First-principles data

| Formula | Symmetry | Case | experimental value | Theory | Average volume per atom [Å3/atom] |
|---|---|---|---|---|---|
| Cd2Mg3S2Te3 | R3m | - | - | HSE | 30 |
| HfFeNiSi2 | I-4m2 | -1.6% axial strain in the [001] direction | - | r²SCAN+SOC | 13 |
| LiTlBr2 | Cmcm | - | - | r²SCAN | 30 |
| Ca6SiGeO2 | Imm2 | - | - | SevenNet-0 (machine-learned potential) | 21 |
| Nb4Mn | I4/m | (001)-plane biaxial strain: +3% | - | r²SCAN+rVV10 | 17 |
| Ta3W5 | I-4m2 | - | - | GGA-PBEsol | 16 |
| Y2ZnAl | Imm2 | - | - | r²SCAN | 23 |
| ScZrRuCo | P4mm | +1.2% biaxial strain in the (100) plane | - | GGA-PBEsol | 16 |
| GaAlSSe2 | Cc | (001)-plane biaxial strain: -3% | - | HSE | 23 |
| CsAgSn2O3 | C2 | - | - | GGA-PBEsol | 22 |
| Ti2TaW5 | C2/m | (001)-plane biaxial strain: +3% | - | EAM (force field) | 17 |
| Fr2Li3I2Br3 | C2/m | - | - | GGA-PBEsol | 34 |
| α-BeI2 | Ibam | - | volume = 34.29 Å³/atom (diffraction) | r²SCAN+D3(BJ) | 34 |
| MgIr3 | Imm2 | -1.5% biaxial strain in the (001) plane | - | r²SCAN | 14 |
| fluorite-type strontium dichloride | Fm-3m | (111)-plane biaxial strain: -1.2% | unstrained SrCl2 (Fm-3m): volume = 28.23 Å³/atom (diffraction) | r²SCAN | 28 |
| NaPN2 | Fd-3m | - | NaPN2 (I-42d): volume = 10.78 Å³/atom (diffraction) | SCAN | 12 |
| In4GaSb5 | Imm2 | -1.2% biaxial strain in the (001) plane | - | r²SCAN | 33 |
| Ti3Te5Se | R3 | - | - | r²SCAN+rVV10 | 27 |
| Ir2RhNi | I-4m2 | - | - | r²SCAN+rVV10 | 13 |
| ReNi2 | Cmcm | - | - | GGA-PBEsol | 12 |
| SrSnF6 | Fm-3m | - | - | PET-MAD-S 1.6 (machine-learned potential) | 21 |
| stannite-type Cu2HgSiTe4 | - | - | - | HSE | 28 |
| CTi2 | P-3m1 | - | - | TM | 13 |
| SnSTe | F-43m | - | - | r²SCAN | 29 |
| MgSnO3 | P21/m | +1.5% biaxial strain in the (001) plane | - | rVV10 | 14 |
| Ti2GaP | Cmcm | - | - | r²SCAN | 16 |
| layered LiMoO2 | R-3m | under 4 GPa pressure | - | revTPSS | 9 |
| tetragonal silver tetraiodocadmate | I-42m | (100)-plane biaxial strain: +1.2% | - | HSE | 40 |
| Ba10MgCd | I4/mmm | - | - | MACE-MPA-0 (machine-learned potential) | 55 |
| CuZn2AlSe4 | I-42m | - | - | PET-OMat-S (machine-learned potential) | 23 |
| Mo2Pt3Ni | P-6m2 | - | - | PET-OMat-S (machine-learned potential) | 15 |
| Li3SbSe2Te2 | Cmm2 | - | - | GAM | 38 |